r²SCAN+rVV10 run on Zr5Sn3B [P63/mcm] finished: atomic volume = 20.3 A^3/atom
HSE06 run on orthorhombic Rb2VO3 [Cmce, orthorhombic] finished: atomic volume = 19.8 A^3/atom
HSE06 run on ScV3O9 [C2/c] finished: atomic volume = 16.7 A^3/atom
r²SCAN+rVV10 run on CaPdSb [Pnma] finished: atomic volume = 22.3 A^3/atom
r²SCAN+rVV10 run on monoclinic ScAs3Te6 [P21/m, monoclinic] finished: atomic volume = 28.9 A^3/atom
r²SCAN+U run on monoclinic Rb2Mn(HPO4)(H2PO4)F2 [P21, monoclinic] finished: atomic volume = 12.6 A^3/atom
r²SCAN+rVV10 run on cubic KLi2Sb [Fm-3m, cubic] finished: atomic volume = 22.9 A^3/atom
r2SCAN run on 2H delafossite copper aluminum oxide finished: atomic volume = 9.9 A^3/atom; vs observed: volume 9.99 Å³/atom (diffraction)
r2SCAN run on RhAl2 [Fd-3m] finished: atomic volume = 14.9 A^3/atom
r²SCAN+U run on triclinic MgV2O2F6 [P1, triclinic] finished: atomic volume = 13.6 A^3/atom
r2SCAN run on LaMn2Ge2 [I4/mmm] finished: atomic volume = 19.7 A^3/atom
r2SCAN run on Ta3W13 [Pm-3m] finished: atomic volume = 16.2 A^3/atom
r²SCAN+rVV10 run on Cu2MgSiS4 [Pmn21] finished: atomic volume = 18.4 A^3/atom; vs observed: volume 18.83 Å³/atom (293 K, diffraction)
PBEsol run on cubic Ti4As3 [I-43d, cubic] finished: atomic volume = 15.6 A^3/atom
r2SCAN run on hexagonal Lu3C2Bi [P63/mmc, hexagonal] finished: atomic volume = 19.3 A^3/atom
r2SCAN run on orthorhombic Sr2Al2SiO7 [Cmm2, orthorhombic] finished: atomic volume = 13.5 A^3/atom